Within GLLB-SC, Sc2Ga4AlInO12 (C2) (-1% uniaxial strain along [100]) (remark: doubtful: the differences between the cells may be largely numerical noise or rounding) is found to have a conduction-band effective mass of 0.40 m_0.

Within mBJ, ordered CdSe$_{0.75}$Te$_{0.25}$ (Cm) (under biaxial strain of +1.2% in the (100) plane) is found to have a conduction-band effective mass of 0.17 m_0.

Within PBEsol, rhombohedral Al4C3 (R-3m) (+2.25% shear strain between [0001] and [11-20]) (remark: doubtful) is found to have a conduction-band effective mass of 0.35 m_0.

Within rev-vdW-DF2, Si8H19AlCl2N2 (P21) (remark: doubtful) is found to have a conduction-band effective mass of 2.80 m_0.

CsKZn$_{2}$As$_{2}$ (P$\bar{3}$m1) was studied in HSE06, where its conduction-band effective mass equals 0.10 m_0.

Within r2SCAN, InAlS$_{3}$ (P6$_{3}$/mmc) is found to have a conduction-band effective mass of 0.19 m_0.

AlPSnS (P3m1) was studied in LDA (remark: doubtful: the gap is so narrow that the bands may be inverted), where its conduction-band effective mass equals 0.38 m_0.

Within r2SCAN, HfTiFe$_{3}$Sb$_{2}$ (Cm) (Cm site ordering) (remark: doubtful) is found to have a conduction-band effective mass of 3.64 m_0.

Within PBEsol, aluminum nitride ([11$\bar{2}$0]–[1$\bar{1}$00] shear strain: +3.38%) is found to have a conduction-band effective mass of 0.29 m_0.

lanthanum lutetium oxide (P2/c) was studied in PBEsol, where its conduction-band effective mass equals 1.71 m_0.

ordered In$_{0.5}$Ga$_{0.5}$P (P3m1) (under biaxial strain of +0.75% in the (0001) plane) was studied in r2SCAN, where its conduction-band effective mass equals 0.12 m_0. Experimentally, In0.5Ga0.5P (alloy, F-43m) has an electron mass of 0.092 m_e (film, optically detected cyclotron resonance).

Within r²SCAN+D3(BJ), C$_{2}$H$_{6}$IAs (Pbca) is found to have a conduction-band effective mass of 1.22 m_0.

C$_{10}$H$_{12}$P$_{2}$O$_{4}$ (P$\bar{1}$) was studied in HSE06+D3, where its conduction-band effective mass equals 1.50 m_0.

Within HSE06, BeHg3S4 (P-43m) (+1.2% biaxial strain in the (001) plane) is found to have a conduction-band effective mass of 0.14 m_0.

Within MS-B86bl, Bi2S2Se (Immm) is found to have a conduction-band effective mass of 0.17 m_0.

Within r2SCAN, calcium ferrite-type CaAl$_{2}$O$_{4}$ (Pnma) (under 4 GPa) is found to have a conduction-band effective mass of 0.86 m_0.

Within r²SCAN+D3(BJ), C$_{2}$H$_{8}$Cl$_{2}$N$_{4}$Se$_{2}$Zn (P$\bar{1}$) (remark: doubtful) is found to have a conduction-band effective mass of 2.64 m_0.

Within HSE06, Ca$_{5}$MgTe$_{5}$S (Cm) (under biaxial strain of +1.5% in the (100) plane) (remark: doubtful) is found to have a conduction-band effective mass of 0.37 m_0.

PbSnS$_{2}$ (Amm2) (under biaxial strain of +1% in the (001) plane) was studied in r²SCAN+rVV10, where its conduction-band effective mass equals 0.22 m_0.

ordered Mg$_{0.75}$Hg$_{0.25}$S (P$\bar{4}$3m) was studied in HSE06, where its conduction-band effective mass equals 0.23 m_0.

GaAl3P3As (R3m) (on the lattice of GaAl3P3Sb) was studied in HISS+SOC, where its conduction-band effective mass equals 0.33 m_0.

HgBr (I4/mmm) was studied in HSE06+D3, where its conduction-band effective mass equals 0.36 m_0.

Within TASK, H$_{4}$CuO$_{2}$Cl$_{2}$ (Pmna) (under 5 GPa) (remark: doubtful) is found to have a conduction-band effective mass of 2.34 m_0.

Within rVV10, phosphorus (R$\bar{3}$m) (under 4 GPa) is found to have a conduction-band effective mass of 0.29 m_0. Experiment gives P (black phosphorus, Cmce) at ambient pressure an electron mass of 0.103 m_e (single crystal, cyclotron mass, field perpendicular to bc plane, 1.3-3.2 meV, cyclotron resonance).